{"compound": "S3SeTiZr", "space_group": "P3m1", "system": "-1% uniaxial strain along [11-20]", "method": "rev-vdW-DF2", "calculated band gap Eg [eV]": 0.0}
{"compound": "AsBInN", "space_group": "P3m1", "system": "on the lattice of GaBNAs", "method": "r²SCAN", "remark": "doubtful", "mean density of states in a window of roughly ±0.2 eV centred on EF [states/eV per atom]": 0.289, "average Fermi velocity [10⁵ m/s]": 8.492}
{"compound": "WMoSe4", "space_group": "P-6m2", "system": "-1.2% biaxial strain in the (0001) plane", "method": "rev-vdW-DF2", "calculated smallest valence-to-conduction band gap at the same k-point [eV]": 1.411, "lab value": "unstrained WMoSe4 (alloy, P63/mmc): smallest direct gap 1.6 eV (80 K, reflectance)"}
{"compound": "CaH2GeO4", "space_group": "I-42d", "method": "r²SCAN", "atomic volume [Å^3/atom]": 10}